First-principles data

r²SCAN+U run on trigonal CoZnTeO6 [P-31c, no. 163] finished: atomic volume = 10.5 A^3/atom
r²SCAN run on TiO2 [Pbcn] finished: atomic volume = 10.3 A^3/atom; vs observed: TiO2 (P42/mnm): volume 10.41 Å³/atom (diffraction)